Within DFT (PBEsol), SnSi$_{5}$Ge$_{6}$ (No. 6) is found to have a lattice constant a of 6.900 Å, a lattice constant b of 3.980 Å, a lattice constant c of 9.758 Å, a density of 4.306 g/cm³, a mean distance to the nearest neighbour of 2.409 Å and a β of the conventional cell of 90.05 °. As measured, As2O3 (cubic, Fd-3m) has a density of 3.86 g/cm³. Within r2SCAN+D3(BJ), As$_{2}$O$_{3}$ (No. 43) is found to have a lattice constant a of 8.523 Å, a lattice constant c of 4.447 Å, a density of 3.917 g/cm³, a mean distance to the nearest neighbour of 1.782 Å and a mean spacing of the layers of 4.426 Å. Within DFT (PBEsol), a P dopant on a C site ($\mathrm{P_{C}}$) (next to 1 In and 3 V) in InVC$_{2}$ (No. 160) (25% P substitution) is found to have a lattice constant a of 3.526 Å, a lattice constant c of 17.26 Å, a mean distance from the doped site to its 4 nearest neighbours of 2.383 Å and a change in volume per atom of 13.57 %. Experiment gives NbSe2 (P-3m1) a = 3.53, c = 6.29 Å (CdI2 type, listed with 1050 C). 1T-NbSe$_{2}$ (No. 164) was studied in r2SCAN+D3(BJ), where its lattice constant a equals 3.481 Å and its lattice constant c equals 6.237 Å. A Sb dopant on a S site ($\mathrm{Sb_{S}}$) (next to 3 Ga) in InGa$_{3}$Se$_{2}$S$_{2}$ (No. 156) (25% Sb substitution) was studied in PBE+D3(BJ), where its lattice constant a equals 3.754 Å, its lattice constant c equals 16.28 Å, its mean distance from the doped site to its 3 nearest neighbours equals 2.752 Å and its change in volume per atom equals 2.761 %. As$_{2}$Sb$_{2}$SeTe$_{5}$ (No. 6) was studied in PBE+D3(BJ), where its lattice constant a equals 7.110 Å, its lattice constant b equals 4.111 Å, its lattice constant c equals 9.934 Å, its density equals 6.529 g/cm³, its mean distance to the nearest neighbour equals 2.846 Å and its β of the conventional cell equals 103.4 °. Within DFT (PBEsol), Ag5CuGe2 (Pmm2) is found to have a lattice constant a of 4.583 Å, a lattice constant b of 5.695 Å and a lattice constant c of 4.930 Å. Within DFT (PBEsol), a Ti dopant on a Ta site ($\mathrm{Ti_{Ta}}$) in Ta$_{2}$VC$_{3}$ (No. 12) (on 1 of 10 sublattice sites) is found to have a lattice constant a of 5.327 Å, a lattice constant b of 9.190 Å, a lattice constant c of 3.072 Å, a mean distance from the doped site to its 6 nearest neighbours of 2.164 Å and a change in volume per atom of -0.701 %. Within PBE+D3(BJ), NbWS$_{4}$ (No. 6) is found to have a lattice constant a of 5.611 Å, a lattice constant b of 3.231 Å, a lattice constant c of 6.171 Å, a density of 6.310 g/cm³, a mean distance to the nearest neighbour of 2.417 Å and a β of the conventional cell of 107.7 °. Within r2SCAN meta-GGA, a C dopant on a N site ($\mathrm{C_{N}}$) (site 4 of 5) in Hf$_{2}$ZrTi$_{2}$N$_{5}$ (No. 44) (10% C substitution) is found to have a lattice constant a of 3.146 Å, a lattice constant b of 4.455 Å, a lattice constant c of 15.71 Å, a mean distance from the doped site to its 6 nearest neighbours of 2.173 Å and a change in volume per atom of 0.762 %. A Sn dopant on a Bi site ($\mathrm{Sn_{Bi}}$) in BiSb$_{3}$SeTe$_{5}$ (No. 8) (on 1 of 4 sublattice sites) was studied in PBE+D3(BJ), where its lattice constant a equals 7.346 Å, its lattice constant b equals 4.241 Å, its lattice constant c equals 19.90 Å, its mean distance from the doped site to its 6 nearest neighbours equals 3.095 Å and its change in volume per atom equals -0.860 %. Within DFT (PBEsol), InGa$_{3}$As$_{2}$Sb$_{2}$ (No. 8) is found to have a lattice constant a of 14.05 Å, a lattice constant b of 4.241 Å, a lattice constant c of 7.337 Å, a density of 5.532 g/cm³, a mean distance to the nearest neighbour of 2.526 Å and a β of the conventional cell of 99.92 °. SnGeO$_{4}$ (No. 18) was studied in DFT (PBE), where its lattice constant a equals 4.569 Å, its lattice constant b equals 5.104 Å, its lattice constant c equals 5.625 Å, its density equals 6.464 g/cm³, its mean distance to the nearest neighbour equals 1.945 Å and its shortest distance between two atoms equals 1.904 Å. As measured, SrN2 (I4/mmm) has a = 3.805, c = 6.296 Å (298 K, powder X-ray diffraction). Within r2SCAN meta-GGA, SrN$_{2}$ (No. 139) is found to have a lattice constant a of 3.810 Å and a lattice constant c of 6.288 Å. A Si dopant on a N site ($\mathrm{Si_{N}}$) (next to 2 Ga and 2 In) in In$_{2}$GaN$_{2}$As (No. 5) (on 1 of 10 sublattice sites) was studied in DFT (PBEsol), where its lattice constant a equals 5.152 Å, its lattice constant b equals 16.50 Å, its lattice constant c equals 3.494 Å, its mean distance from the doped site to its 4 nearest neighbours equals 2.459 Å and its change in volume per atom equals 3.349 %. Within PBE+D3(BJ), Mo$_{3}$S$_{4}$Se$_{2}$ (No. 8) is found to have a lattice constant a of 15.32 Å, a lattice constant b of 3.195 Å, a lattice constant c of 7.139 Å, a density of 5.881 g/cm³, a mean distance to the nearest neighbour of 2.427 Å and a β of the conventional cell of 111.9 °. A Zn dopant on a Co site ($\mathrm{Zn_{Co}}$) in RuCoAl$_{2}$ (No. 166) (on 1 of 8 sublattice sites) was studied in r2SCAN meta-GGA, where its lattice constant a equals 4.132 Å, its lattice constant c equals 20.27 Å, its mean distance from the doped site to its 14 nearest neighbours equals 2.728 Å and its change in volume per atom equals 1.211 %. Within r2SCAN meta-GGA, GaAlPAs (No. 156) is found to have a lattice constant a of 3.926 Å, a lattice constant c of 12.92 Å, a density of 3.900 g/cm³, a mean distance to the nearest neighbour of 2.398 Å and a shortest distance between two atoms of 2.374 Å. Within DFT (PBE), an O dopant on a N site ($\mathrm{O_{N}}$) in Sr$_{2}$NCl (No. 166) (14.3% O substitution) is found to have a lattice constant a of 3.905 Å, a lattice constant c of 21.18 Å, a mean distance from the doped site to its 6 nearest neighbours of 2.662 Å and a change in volume per atom of -1.188 %. A Ca dopant on a Na site ($\mathrm{Ca_{Na}}$) in Na$_{6}$S$_{2}$O$_{8}$FCl (No. 225) (on 1 of 12 sublattice sites) was studied in DFT (PBEsol), where its lattice constant a equals 10.17 Å, its mean distance from the doped site to its 5 nearest neighbours equals 2.367 Å and its change in volume per atom equals 2.199 %. A Bi dopant on a Ti site ($\mathrm{Bi_{Ti}}$) in TiSnS$_{4}$ (No. 10) (on 1 of 4 sublattice sites) was studied in PBE+D3(BJ), where its lattice constant a equals 5.611 Å, its lattice constant b equals 3.599 Å, its lattice constant c equals 6.322 Å, its mean distance from the doped site to its 6 nearest neighbours equals 2.723 Å and its change in volume per atom equals 3.907 %. Sn$_{2}$Ge$_{3}$Si$_{3}$ (No. 1) was studied in DFT (PBEsol), where its lattice constant a equals 4.102 Å, its lattice constant b equals 7.110 Å and its lattice constant c equals 13.57 Å. Within DFT-LDA, a Cd dopant on an Ag site ($\mathrm{Cd_{Ag}}$) (site 1 of 2) in Ag$_{3}$Cu$_{3}$Sn$_{2}$ (No. 25) (ε$_{biaxial}$ = -0.75%, strain plane (100) in the ordered-cell basis, Cd doping level 8.33%) is found to have a lattice constant a of 4.507 Å, a lattice constant b of 5.672 Å, a lattice constant c of 4.853 Å, a mean distance from the doped site to its 12 nearest neighbours of 2.835 Å and a change in volume per atom of 0.183 %. An O dopant on a H site ($\mathrm{O_{H}}$) in fcc ScH$_{2}$ (6.25% O substitution) was studied in r2SCAN meta-GGA, where its lattice constant a equals 4.806 Å, its mean distance from the doped site to its 4 nearest neighbours equals 2.063 Å and its change in volume per atom equals 2.182 %.